Calculated properties

GW (G0W0 from PBE) run on InSc2AlN4 (P-4m2) finished: calculated band gap = 2.71 eV
DFT-LDA run on GeYGa3Te7 (P3m1) finished: calculated band gap = 0.00 eV
WC run on cubic BaFeO3 (Pm-3m), no spin finished: calculated band gap = 0.00 eV
HSEsol run on In6P5As (Cm) finished: calculated band gap = 1.07 eV
DFT (PBEsol) run on Ca3SnO (Pm-3m), on the lattice of Sr3SnO (remark: doubtful: the gap is so narrow that the bands may be crossed or inverted) finished: calculated band gap = 0.13 eV
SCAN run on Si3GeSn2 (Imm2), +1.6% uniaxial strain along [001] finished: calculated band gap = 0.00 eV
HSE06 hybrid DFT run on GeSi2O6 (C2), -2.4% uniaxial strain along [100] finished: calculated band gap = 6.55 eV
PBE+D3(BJ) run on Sb2SSeTe (R3m) finished: calculated band gap = 0.52 eV
HSE06@PBE run on InGa2P3 (Cmc21), +1% uniaxial strain along [100] finished: calculated band gap = 1.80 eV
vdW-DF run on AgCuHgI4 (P222), -2% biaxial strain in the (001) plane finished: calculated band gap = 0.80 eV
r2SCAN+SOC run on InAlNSb (P3m1), -1% uniaxial strain along [0001] finished: calculated band gap = 0.00 eV
DFT (PBEsol) run on LuRu3B2 (P6/mmm), -3% biaxial strain in the (0001) plane finished: calculated band gap = 0.00 eV [measured: unstrained LuRu3B2 (P6/mmm): band gap = 0 eV (a metal, no gap)]